Calculated properties

According to DFT (PBEsol), NbMoRu6 (P-6m2, no. 187) has a calculated Eg of 0.00 eV.

According to MACE-MPA-0 (machine-learned potential), Zr2SC MAX phase has a volume per atom of 15.5 Å3/atom. Measurements on it find a volume of 15.12 Å³/atom (diffraction).

According to DFT (r2SCAN), ordered Si0.5Ge0.25Sn0.25 (P3m1, no. 156) (+1.6% biaxial strain in the (11-20) plane) has an a of 4.072 Å, a c-axis lattice parameter of 13.77 Å, a D_calc of 4.216 g/cm3, a mean nearest-neighbour distance of 2.486 Å, a shortest bond length from Sn to its first coordination sphere of 2.603 Å and a longest Sn bond length in the first coordination shell of 2.726 Å.

According to SevenNet-0 (machine-learned potential), MgPdO2 (Pmna, no. 53) has a volume per atom of 12.5 Å3/atom.